DFT-PBEsol run on Mg2O5Zn3 (R3m, #160) finished: enthalpy of formation = -1.9 eV per atom
DFT (r2SCAN) run on CrSi2 (Fddd) finished: volume = 12 Å3/atom [observed: CrSi2 (P6422): volume 12.02 Å³/atom (diffraction)]
DFT (r2SCAN) run on Hg3SeTe2 (I-4m2, #119), uniaxial [100] strain of -1.5% finished: E(ε) − E(0) = 0.876 meV per atom, uniaxial stress (tension positive) = -0.576 GPa
HISS+SOC run on Ga2AlN2P (Cm) finished: calculated E_gap = 1.4 eV
rVV10 run on PtSnTe8Zr2 (P3m1, #156) finished: volume = 31 Å3/atom
PET-OMAD-S (machine-learned potential) run on ClLi2RbSe (I4mm, #107) (remark: without LO-TO splitting) finished: ω_max(Γ) = 417 cm⁻¹
LAK run on GePtSi (Imm2, #44) finished: enthalpy of formation = 0.2 eV per atom
HSE06+D3(BJ) run on GaInSTe (P-3m1, #164), under biaxial strain of -1.5% in the (0001) plane, other dimensions fixed finished: calculated smallest valence-to-conduction band gap at the same k-point = 0.399 eV, E(ε) − E(0) = 3.954 meV per atom, avg. in-plane stress (+ = tension) = -1.648 GPa
hybrid DFT (HSE06) run on tau-MnAl (P4/mmm), +1% uniaxial strain along [100], other dimensions held (remark: doubtful) finished: E(ε) − E(0) = 0.958 meV per atom, uniaxial stress (tension positive) = 1.961 GPa
BEEF-vdW run on HfWSi (Pnma) finished: volume = 17 Å3/atom
DFT-PBEsol run on Nb3Sc4Si4V (I-42m, #121) finished: volume = 18 Å3/atom
GFN1-xTB (tight binding) run on GeSi3 (R3m, #160), -0.8% (0001) biaxial strain finished: volume = 22 Å3/atom
DFT-PBEsol run on gamma-CuI (F-43m) finished: arithmetic mean of the Voigt and Reuss shear moduli = 16.70 GPa, Hill Young's modulus EH = 45.16 GPa, stiffness matrix element C11 = 63.79 GPa, stiffness matrix element C12 = 44.45 GPa, stiffness matrix element C44 = 24.07 GPa [observed: C11 45.1 GPa (sphalerite), C12 30.7 GPa (sphalerite), C44 18.2 GPa (sphalerite)]
DFT (r2SCAN) run on AgHfMoTi (P4mm, #99) finished: lowest optical phonon frequency at Γ (imaginary shown as negative) = 92.49 cm⁻¹
hybrid DFT (HSE06) run on Cs2MgPbS4 (I-42m, #121) finished: density = 4.170 g cm⁻³, mean nearest-neighbor separation = 2.748 Å, unit-cell parameter a = 8.472 Å, c-axis lattice parameter = 6.941 Å, mean bond length between the S site and its 2 nearest neighbours = 2.513 Å
hybrid DFT (HSE06) run on Ga2LaSc (P4/mmm, #123) finished: calculated E_gap = 0.0 eV
DFT-PBEsol run on AsCa2Mg2P3Sr2 (Cm, #8) finished: enthalpy of formation = -1.1 eV per atom
r²SCAN+SOC run on HfNbTe6Zr (P3m1, #156), under biaxial strain of +1.6% in the (0001) plane, other dimensions fixed finished: average DOS within approximately ±0.2 eV of the Fermi level = 0.422 states/eV per atom
HSE06+D3(BJ) run on Ca2CdIBr5 (Cm) finished: conduction-band effective mass = 0.35 m0
TM run on MgAg2GeTe4 (I-42m) finished: enthalpy of formation = -0.2 eV per atom
hybrid DFT (HSE06) run on Ag2GeTe4Zn (I-42m, #121) finished: volume = 31 Å3/atom
SCAN run on Cr8GaMg (P-1, #2) finished: average DOS within approximately ±0.4 eV of the Fermi level = 0.740 states/eV per atom
DFT (LDA) run on MnNi7 (Fm-3m, #225), under biaxial strain of -2.25% in the (001) plane, other dimensions fixed finished: net spin moment = 0.9 μB per atom
MACE-MPA-0 (machine-learned potential) run on Y2O2Te (P-3m1) finished: arithmetic mean of the Voigt and Reuss shear moduli = 44.07 GPa, Hill Young's modulus EH = 110.6 GPa, stiffness matrix element C11 = 130.8 GPa, stiffness matrix element C12 = 52.40 GPa, stiffness matrix element C13 = 42.03 GPa, stiffness matrix element C33 = 141.3 GPa
HSE03 run on InAl2NSb2 (Cm), on the lattice of InGa2NSb2 finished: average DOS within approximately ±0.2 eV of the Fermi level = 0.114 states/eV per atom
vdW-DF3-opt1 run on Be3Se4Zn (P-43m, #215), at 2.5 GPa (remark: without LO-TO splitting) finished: ω_max(Γ) = 571 cm⁻¹
DFT-PBEsol run on Ru4NiPd3P4 (P-43m) finished: volume = 14 Å3/atom
DFT (r2SCAN) run on GeHg2P4Si (I-4, #82) finished: directionally averaged hole effective mass (harmonic mean) = 0.182 m0
rVV10 run on Al2In2SSe3 (Cm, #8) finished: bulk modulus B0 = 29 GPa
DFT (r2SCAN) run on γ-N3Nb4 (I4/mmm, #139) finished: unit-cell parameter a = 4.396 Å, c-axis lattice parameter = 8.615 Å, density = 8.252 g cm⁻³, mean nearest-neighbor separation = 2.173 Å [observed: a = 4.386, c = 8.683 Å (γ); NbN0.75 (alloy, γ, I4/mmm): density 8.32 g/cm³ (pycnometric)]
AM05 run on TaNb2Pt3Al6 (Cmmm) finished: average DOS within approximately ±0.4 eV of the Fermi level = 0.448 states/eV per atom
AM05 run on NaLiSrSe2 (P3m1) finished: Li2SrSe2–Na2SrSe2 mixing energy (P-3m1 endmembers as reference) = 29.07 meV per atom